First-principles data

According to PET-OMat-S (machine-learned potential), rutile SnO2 (P42/mnm) has a volume of 12.6 Å³ per atom. Experimentally, it has a volume of 11.92 Å³/atom (diffraction).